DFT results

- PbZrO3 in P4/nmm, #129: HSE06 cell volume per atom 15.1 Å³ per atom; vs lab value: PbZrO3 (Pbam): volume = 14.25 Å³/atom (300 K, diffraction)
- L-SbOF: r2SCAN cell volume per atom 16.9 Å³ per atom; vs lab value: volume = 16.62 Å³/atom (diffraction)